{"formula": "YAlSi", "sg": "Cmcm", "case": "(110) surface, 14.9 Å film", "xc": "DFT (PBE)", "vacuum work function [eV]": 3.98}
{"formula": "Rh", "sg": "Fm-3m", "case": "(111) surface, 8.7 Å film", "xc": "SCAN", "vacuum work function [eV]": 5.16, "expt.": "work function = 5.46 eV (single crystal, (111) face, recommended value from a review of measurements)"}
{"formula": "Ni2GeSi", "sg": "Pmn21", "case": "(010) surface, 5.4 Å film", "xc": "DFT-LDA", "vacuum work function [eV]": 4.96}
{"formula": "Cs2PdPt2Se4", "sg": "Fmmm", "case": "(110) face, film thickness 11.4 Å", "xc": "rev-vdW-DF2", "vacuum work function [eV]": 4.14}
{"formula": "ordered Hf0.5Ti0.5Si", "case": "film with its surfaces parallel to the (010) planes, around 10 Å in thickness, indices relative to the ordered structure's axes, outermost Hf exchanged for Nb", "xc": "DFT (PBE)", "vacuum work function [eV]": 4.09}
{"formula": "Hg2In", "sg": "I4/mmm", "case": "(100) face, film thickness 7.3 Å", "xc": "DFT (PBEsol)", "vacuum work function [eV]": 4.15}
{"formula": "hcp Pb", "case": "(0001) face, film thickness 8.9 Å", "xc": "DFT (PBEsol)", "vacuum work function [eV]": 4.16, "expt.": "Pb (A1 (fcc), Fm-3m): work function = 4.02 eV (thermionic emission)"}
{"formula": "Mg2PtSi", "sg": "P63/mmc", "case": "(10-10) surface, 7.4 Å film", "xc": "DFT-LDA", "vacuum work function [eV]": 3.84}
{"formula": "ThCu2Ge2", "case": "film with its surfaces parallel to the (100) planes, around 8 Å in thickness, indices relative to the ordered structure's axes, outermost Cu exchanged for Ag", "xc": "r2SCAN+SOC", "vacuum work function [eV]": 4.38}
{"formula": "HfSTe", "case": "sheet", "xc": "DFT (PBEsol)", "remark": "doubtful", "vacuum work function [eV]": 4.85}
{"formula": "ZrTiNbN3", "sg": "Imm2", "case": "(010) face, film thickness 6.6 Å", "xc": "WC", "vacuum work function [eV]": 2.56}
{"formula": "Nb3VC2N2", "sg": "P-6m2", "case": "(11-20) surface, 9.1 Å film", "xc": "DFT (PBE)", "vacuum work function [eV]": 3.47}